Calculated properties

- AlGaN2 (P3m1), -2% biaxial strain parallel to (0001): GGA-PBEsol lowest optical phonon at the zone centre (negative if imaginary) 176.0 cm⁻¹
- Zn2SSe (P4/mmm): GGA-PBEsol elastic constant C33 174.1 GPa, elastic constant C44 48.69 GPa
- Al6MoO12 (R-3): GGA-PBEsol lowest optical phonon at the zone centre (negative if imaginary) 200.2 cm⁻¹, mean electronic relative permittivity 4.732, long-wavelength refractive index (mean over directions) 2.175, birefringence (extraordinary less ordinary index) -0.042
- ZrSnBa2O6 (P4/mmm): r2SCAN meta-GGA electron effective mass 0.33 electron masses
- Mn3SnC (Pm-3m), +2% biaxial strain in the (001) plane, other dimensions held: GGA-PBE density of states within about 0.2 eV of the Fermi level 0.892 states/eV per atom, spin polarisation near the Fermi level -28.06 %, largest spin moment on one atom 1.249 μB, energy relative to the unstrained cell 14.34 meV/atom, mean in-plane stress, positive in tension 9.086 GPa; vs measured: unstrained Mn3SnC (cubic antiperovskite, Pm-3m): ordered moment 2.4 μB (powder, for Mn, neutron diffraction)
- ScP2S4I (P4/mmm), at 4.5 GPa: AM05 density of states within about 0.2 eV of the Fermi level 0.272 states/eV per atom
- TaNb2VO8 (Pm): GGA-PBEsol volume 11 Å³ per atom
- AlSc3O6 (Cm): GGA-PBEsol hole mass (harmonic mean over directions) 2.281 m_e